DFT results

Within GGA-PBEsol, monoclinic KAuICl (space group #8) is found to have a mean high-frequency relative permittivity of 2.687 and a n_∞ (orientational average) of 1.639.
spinel cadmium aluminate was studied in HSE, where its atomic volume equals 10.5 A^3/atom.
Within r²SCAN, orthorhombic Ga₂SSe₂ (space group #44) (biaxially strained by -1% in the (001) plane) is found to have an atomic volume of 24.0 A^3/atom.
Within PBEsol+SOC, monoclinic AlSbAs₂ (space group #8) (remark: doubtful: it includes the strain energy of another functional's geometry) is found to have an enthalpy of formation of -0.09 eV per atom.
Within r²SCAN, orthorhombic CaLaGaSi (space group #38) is found to have a length of lattice vector a of 4.094 Å, a lattice parameter b of 4.557 Å, a c-axis length of 11.16 Å, a crystallographic density D_x of 4.418 g/cm^3, an average nearest-neighbor distance ⟨d_NN⟩ of 2.860 Å and an average distance from Ga to its 2 nearest neighbors of 2.562 Å.
Within HSE, SrSbPO6 (space group P312) is found to have a calculated bandgap of 5.42 eV.
Within GGA-PBEsol, Ti4TaCo3 (space group P4/mmm) is found to have a minimum optical phonon frequency ω_min at the Γ point (imaginary modes negative) of 68.02 cm-1.
Experimentally, CaF2 (Fm-3m) has a volume of 13.59 Å³/atom (diffraction). fluorite calcium fluoride was studied in AFQMC, where its atomic volume equals 13.5 A^3/atom.
Within PET-MAD-S 1.6 (machine-learned potential), KLuPo2 (space group P63/mmc) is found to have an elastic constant C44 of 16.86 GPa, an isotropic Poisson ratio (VRH) of 0.228, a longitudinal sound velocity v_l (polycrystalline) of 2.791 km s⁻¹, a polycrystalline shear wave velocity of 1.657 km s⁻¹ and a Θ_D (elastic) of 164.8 K.
Within GGA-PBEsol, triclinic BaB₂SiSe₆ (space group #1) is found to have a G_VRH of 24.65 GPa, a modulus of elasticity (Hill average) of 61.67 GPa, an isotropic Poisson ratio (VRH) of 0.251, a longitudinal sound velocity v_l (polycrystalline) of 3.849 km s⁻¹ and a polycrystalline shear wave velocity of 2.220 km s⁻¹.
Within r²SCAN, tetragonal RuAl₃ (space group #129) is found to have a calculated bandgap of 0.00 eV.
MoPt4 (space group I4/m) (+1% biaxial strain in the (001) plane) was studied in GGA-PBEsol (remark: without LO-TO splitting), where its maximum zone-center phonon frequency (no LO-TO splitting) equals 171 cm-1.
CsRbCa2As2 (space group P4mm) was studied in v2-sregTM, where its calculated bandgap equals 1.48 eV.
rhombohedral CaPdAuZn (space group #160) was studied in GGA-PBEsol (remark: doubtful), where its product of resistivity and electron mean free path along the c direction equals 19.72 10⁻¹⁶ Ω m².
Within r²SCAN, Ti2TaZn (space group P4/mmm) is found to have an enthalpy of formation of -0.08 eV per atom.
Within LDA, PtSBr2 (space group P21/m) is found to have a directional harmonic mean hole mass ⟨1/m_h*⟩⁻¹ of 1.226 m0.